{"formula": "NaTlO", "sg": "P3m1", "xc": "r2SCAN", "average volume per atom [Å³/atom]": 18.6}
{"formula": "BaMnO2", "sg": "P3121", "xc": "r2SCAN+U", "average volume per atom [Å³/atom]": 17.5}
{"formula": "Y2Ni8B2H3", "sg": "P6mm", "xc": "PBE", "average volume per atom [Å³/atom]": 10.7}
{"formula": "CoMnSe2", "sg": "I-42d", "xc": "PBEsol", "average volume per atom [Å³/atom]": 20.3}
{"formula": "AgTaO3", "sg": "R-3c", "xc": "HSE06", "average volume per atom [Å³/atom]": 12.2, "experimental value": "AgTaO3 (R3c): volume 12.10 Å³/atom (diffraction)"}
{"formula": "Ca2HfO4", "sg": "Pbam", "xc": "r2SCAN+rVV10", "average volume per atom [Å³/atom]": 13.0}
{"formula": "VO2", "sg": "Pbca", "xc": "r2SCAN", "average volume per atom [Å³/atom]": 10.2, "experimental value": "VO2 (P21/c): volume 9.79 Å³/atom (diffraction)"}
{"formula": "Ba(IO3)2", "sg": "C2/c", "xc": "PBE", "average volume per atom [Å³/atom]": 19.8}
{"formula": "NaMnF3", "sg": "Pnma", "xc": "PBE", "average volume per atom [Å³/atom]": 13.2, "experimental value": "volume 12.76 Å³/atom (diffraction)"}
{"formula": "Li2Fe2OSe3", "sg": "Pc", "xc": "r2SCAN", "average volume per atom [Å³/atom]": 19.3}
{"formula": "BaSrP2Se6", "sg": "P21", "xc": "HSEsol", "average volume per atom [Å³/atom]": 27.3}
{"formula": "Cu2Mn2SiTe5", "sg": "C2", "xc": "r2SCAN", "average volume per atom [Å³/atom]": 28.0}
{"formula": "LiMnGe", "sg": "P63/mmc", "xc": "r2SCAN", "average volume per atom [Å³/atom]": 15.4}
{"formula": "GdCo4B4", "sg": "P42/nmc", "xc": "PBE", "average volume per atom [Å³/atom]": 9.8}
{"formula": "Na5Bi3O10", "sg": "C2/m", "xc": "r2SCAN", "average volume per atom [Å³/atom]": 14.4}
{"formula": "Ta2Nb3B6", "sg": "Cmmm", "xc": "PBE", "average volume per atom [Å³/atom]": 10.8}
{"formula": "LaTiN2", "sg": "Pmmn", "xc": "r2SCAN", "average volume per atom [Å³/atom]": 14.0}
{"formula": "Cu2UO4", "sg": "C2/m", "xc": "r2SCAN+rVV10", "average volume per atom [Å³/atom]": 12.2}
{"formula": "Hf2VN3", "sg": "Immm", "xc": "r2SCAN", "average volume per atom [Å³/atom]": 11.0}
{"formula": "RhHgPb", "sg": "P4/mbm", "case": "spin polarisation off", "xc": "r2SCAN+rVV10", "average volume per atom [Å³/atom]": 21.2}
{"formula": "Sr3CuAu2As3", "sg": "Cmcm", "xc": "r2SCAN+rVV10", "average volume per atom [Å³/atom]": 23.6}
{"formula": "TlAsTe2", "sg": "R-3m", "xc": "r2SCAN+rVV10", "average volume per atom [Å³/atom]": 30.2}
{"formula": "KInF3", "sg": "Fm-3m", "xc": "r2SCAN", "average volume per atom [Å³/atom]": 19.3}
{"formula": "CsSH", "sg": "P4mm", "xc": "r2SCAN", "average volume per atom [Å³/atom]": 26.8}
{"formula": "GdNpO4", "sg": "P4/mmm", "xc": "r2SCAN", "average volume per atom [Å³/atom]": 12.8}
{"formula": "BiAuSCl2", "sg": "Cmcm", "case": "spin polarisation off", "xc": "HSE06+D3", "average volume per atom [Å³/atom]": 23.4}
{"formula": "Ba2CaCu2HgO6", "sg": "P4/mmm", "xc": "r2SCAN", "average volume per atom [Å³/atom]": 15.9}
{"formula": "LiIn2SbO6", "sg": "R3", "xc": "r2SCAN", "average volume per atom [Å³/atom]": 11.8}
{"formula": "NaBaP", "sg": "P-62m", "xc": "HSEsol", "average volume per atom [Å³/atom]": 27.6, "experimental value": "volume 28.37 Å³/atom (diffraction)"}
{"formula": "LiTl2AlF6", "sg": "Fm-3m", "xc": "r2SCAN", "average volume per atom [Å³/atom]": 13.5}
{"formula": "Al3SbSe4", "sg": "P21/m", "xc": "r2SCAN+rVV10", "average volume per atom [Å³/atom]": 26.9}
{"formula": "Li4TeO4", "sg": "C2/m", "xc": "r2SCAN", "average volume per atom [Å³/atom]": 11.8}